First-principles data

Sn2LaTaO6 (space group C2/m) by DFT-PBEsol => theoretical density 7.077 g cm⁻³, average nearest-neighbor distance ⟨d_NN⟩ 2.080 Å, length of lattice vector a 9.856 Å, b-axis lattice constant 5.692 Å, c 6.528 Å, conventional unit-cell parameter β 123.2 °
cubic perovskite cesium calcium tribromide (space group Pm-3m) by DFT-PBE => theoretical density 3.567 g cm⁻³, average nearest-neighbor distance ⟨d_NN⟩ 3.124 Å, length of lattice vector a 5.770 Å, average Ca-site bond length (6 nearest neighbors) 2.885 Å; vs observed: a = 5.69 Å; CsCaBr3 (Pm-3m): density 3.72 g/cm³ (Eu2+-doped)
HfSi3O8 (space group Immm) by DFT-PBEsol => theoretical density 5.982 g cm⁻³, average nearest-neighbor distance ⟨d_NN⟩ 1.808 Å, length of lattice vector a 5.693 Å, b-axis lattice constant 6.037 Å, c 6.313 Å, average Hf-site bond length (6 nearest neighbors) 2.012 Å
cadmium metasilicate (CdSiO3) (space group R32) by DFT-PBEsol => theoretical density 6.117 g cm⁻³, average nearest-neighbor distance ⟨d_NN⟩ 1.895 Å, length of lattice vector a 5.239 Å, c 12.91 Å, average Si-site bond length (6 nearest neighbors) 1.839 Å; vs observed: CdSiO3 (orthorhombic): density 4.93 g/cm³ (298 K)
InBP2 (space group P3m1) by DFT-r2SCAN => theoretical density 4.294 g cm⁻³, average nearest-neighbor distance ⟨d_NN⟩ 2.133 Å, length of lattice vector a 3.643 Å, c 6.310 Å, average In-site bond length (4 nearest neighbors) 2.455 Å
niobium monophosphide (NbP) (space group P63/mmc) by DFT-PBEsol => theoretical density 6.636 g cm⁻³, average nearest-neighbor distance ⟨d_NN⟩ 2.523 Å, length of lattice vector a 3.270 Å, c 6.694 Å, d_min(Nb–any atom) 2.523 Å; vs observed: NbP (tetragonal, I41md): density 6.5 g/cm³ (298 K)
Au3Ga3Se5Te (space group Cm) by PBE+D3(BJ) => theoretical density 7.430 g cm⁻³, average nearest-neighbor distance ⟨d_NN⟩ 2.476 Å, length of lattice vector a 18.03 Å, b-axis lattice constant 4.012 Å, c 8.362 Å, conventional unit-cell parameter β 102.2 °
W3Ti2 (space group I4/mmm) by DFT-PBEsol => theoretical density 13.59 g cm⁻³, average nearest-neighbor distance ⟨d_NN⟩ 2.704 Å, length of lattice vector a 3.150 Å, c 15.95 Å, average Ti-site bond length (8 nearest neighbors) 2.772 Å
W2CuPt (space group Pmm2) by DFT-r2SCAN => theoretical density 17.74 g cm⁻³, average nearest-neighbor distance ⟨d_NN⟩ 2.681 Å, length of lattice vector a 2.707 Å, b-axis lattice constant 4.423 Å, c 4.895 Å, average Cu-site bond length (12 nearest neighbors) 2.741 Å
BaSrAu10 (space group P6/mmm), +1.6% axial strain in the [0001] direction by DFT-PBEsol => theoretical density 14.39 g cm⁻³, mean lateral strain ε_lat -0.570 %
Co10Rh5Ni (space group Pm) by DFT-PBEsol => theoretical density 10.44 g cm⁻³, average nearest-neighbor distance ⟨d_NN⟩ 2.465 Å, length of lattice vector a 4.395 Å, b-axis lattice constant 5.145 Å, c 8.180 Å, conventional unit-cell parameter β 90.01 °
GeHfO4 (space group P-6m2) by DFT-PBEsol => theoretical density 3.395 g cm⁻³, average Hf-site bond length (4 nearest neighbors) 1.936 Å
SrSnNbTiO6 (space group F-43m), +0.75% biaxial strain in the (001) plane by DFT-PBE => theoretical density 5.667 g cm⁻³, average nearest-neighbor distance ⟨d_NN⟩ 2.166 Å, smallest first-neighbour distance of tin 2.836 Å, longest center-to-vertex distance in the Sn coordination polyhedron 2.854 Å, (001) out-of-plane strain -0.484 %
TaNbC2 (space group P-6) by DFT-PBE => theoretical density 10.10 g cm⁻³, average nearest-neighbor distance ⟨d_NN⟩ 2.170 Å, length of lattice vector a 5.311 Å, c 6.014 Å, average C-site bond length (5 nearest neighbors) 2.195 Å
SiSn (space group F-43m) by DFT-r2SCAN => theoretical density 4.479 g cm⁻³, average nearest-neighbor distance ⟨d_NN⟩ 2.605 Å, length of lattice vector a 6.016 Å, d_min(Sn–any atom) 2.605 Å
AlB7Sb8 (space group P-6m2) by PBE+D3(BJ) => theoretical density 5.497 g cm⁻³, average nearest-neighbor distance ⟨d_NN⟩ 2.302 Å, length of lattice vector a 3.862 Å, c 25.18 Å, average Sb-site bond length (3 nearest neighbors) 2.304 Å
GaInN2 (space group C2/m) by DFT-PBE => theoretical density 7.484 g cm⁻³, average nearest-neighbor distance ⟨d_NN⟩ 2.100 Å, length of lattice vector a 16.72 Å, b-axis lattice constant 3.196 Å, c 5.592 Å, conventional unit-cell parameter β 108.7 °
SrAl2ZrO6 (space group R32) by DFT-PBEsol => theoretical density 5.357 g cm⁻³, average nearest-neighbor distance ⟨d_NN⟩ 1.956 Å, length of lattice vector a 5.262 Å, c 12.75 Å, average Al-site bond length (6 nearest neighbors) 1.906 Å
Mg5ZnS6 (space group Cmmm) by DFT-PBEsol => theoretical density 3.067 g cm⁻³, average nearest-neighbor distance ⟨d_NN⟩ 2.558 Å, length of lattice vector a 5.156 Å, b-axis lattice constant 15.45 Å, c 5.155 Å, average S-site bond length (6 nearest neighbors) 2.577 Å
CoNi2Al6 (space group I4/mmm) by DFT-PBEsol => theoretical density 4.189 g cm⁻³, average nearest-neighbor distance ⟨d_NN⟩ 2.431 Å, length of lattice vector a 3.980 Å, c 16.93 Å, first-shell ⟨d⟩ at the Al site 2.626 Å
silicon(IV) oxide (SiO2) (space group P6222) by DFT-PBEsol => theoretical density 2.372 g cm⁻³, average nearest-neighbor distance ⟨d_NN⟩ 1.625 Å, c 5.588 Å, d_min(Si–any atom) 1.625 Å; vs observed: density 2.533 g/cm³ (β-quartz), a = 4.999, c = 5.459 Å (β-quartz)
rock-salt zirconium(IV) carbide by DFT-PBE => theoretical density 6.601 g cm⁻³, average nearest-neighbor distance ⟨d_NN⟩ 2.350 Å, length of lattice vector a 4.701 Å, average Zr-site bond length (6 nearest neighbors) 2.350 Å; vs observed: density 6.63 g/cm³ (NaCl type, theoretical density), a = 4.683 Å (NaCl type, 296 K)
BaSnCO (space group P3m1) by rev-vdW-DF2 => theoretical density 5.688 g cm⁻³, average nearest-neighbor distance ⟨d_NN⟩ 2.244 Å, length of lattice vector a 3.806 Å, c 6.611 Å, average Ba-site bond length (3 nearest neighbors) 2.428 Å
In2GaYN4 (space group Cm) by DFT-PBE => theoretical density 5.941 g cm⁻³, average nearest-neighbor distance ⟨d_NN⟩ 2.085 Å, length of lattice vector a 12.92 Å, b-axis lattice constant 3.545 Å, c 6.129 Å, conventional unit-cell parameter β 117.7 °